First-principles data

Task: estimate the HSE06 result for monoclinic Cd23PtSe24 in Cm.
Answer: net spin moment 0.0 μB per atom

Q: What does r²SCAN give for rhombohedral ytterbium borate in R-3c?
A: The ρ_calc is 6.75 g/cm3, the E_hull (compound itself excluded from the hull) is 35 meV/atom and the atomization energy per atom is 6.46 eV/atom.

Task: estimate the r²SCAN result for tetragonal Pd5AgAu3In in P4/mmm.
Answer: E_form -0.3 eV/atom

Task: estimate the a fit to the RPA's screening (on r2SCAN's bands) result for La2AlRhO6 in R-3.
Answer: screening wave vector 1.50 Å⁻¹

Task: estimate the r²SCAN result for tetragonal Ba4La2Cu4Ta2O17 in P4/mmm.
Answer: E_form -2.6 eV/atom

Q: What does r2SCAN+rVV10 give for cubic Lu2Y2C3 in I2_13?
A: The cell volume per atom is 16 A^3/atom.

Task: estimate the HSE06 result for orthorhombic scandium molybdate.
Answer: computed direct band gap 5.25 eV

Task: estimate the r²SCAN result for LaPd2 in P-62m.
Answer: cell volume per atom 21 A^3/atom

Task: estimate the r2SCAN+U result for monoclinic Sr7Co16RhO32 in Pm.
Answer: cell volume per atom 11 A^3/atom

Q: What does r²SCAN give for orthorhombic CuIr2O6 in Cmmm (remark: the magnetic order is undecided)?
A: The net spin moment is 0.0 μB per atom.

Task: estimate the r²SCAN result for a (11-20)-oriented rhombohedral NaAg3Ta4O12 surface in R3c.
Answer: surface energy 1.3 J/m2

Task: estimate the r2SCAN+rVV10 result for orthorhombic ordered CsCd0.5Zn0.5Bi in Ibam.
Answer: ρ_calc 6.58 g/cm3, atomization energy per atom 2.01 eV/atom and D(EF) 0.125 per eV per atom

Task: estimate the r²SCAN result for rhombohedral LiCeZn7Co15S32 in R3m.
Answer: E_form -0.7 eV/atom

Task: estimate the r²SCAN result for tetragonal Ti5Ta2Re3Ni2Cu6 in P4/mmm.
Answer: cell volume per atom 14 A^3/atom

Q: What does r²SCAN give for hexagonal MnPtGa?
A: The maximum on-site magnetic moment is 4.04 μ_B, the volume magnetization μ0M is 1.05 T, the magnitude of the spin polarization at the Fermi level is 2 % and the energy advantage of parallel spin alignment over the best alternative arrangement is 8 meV per magnetic atom.
Experimentally, MnPtGa (P63/mmc) has a saturation moment per atom of 1.1 μB (single crystal, 2 K, SQUID-VSM magnetometry).

Q: What does r²SCAN give for tetragonal MgHfZr2N4 in I4/mmm?
A: The ρ_calc is 7.93 g/cm3, the E_hull (compound itself excluded from the hull) is 15 meV/atom, the atomization energy per atom is 6.63 eV/atom and the D(EF) is 0.21 per eV per atom.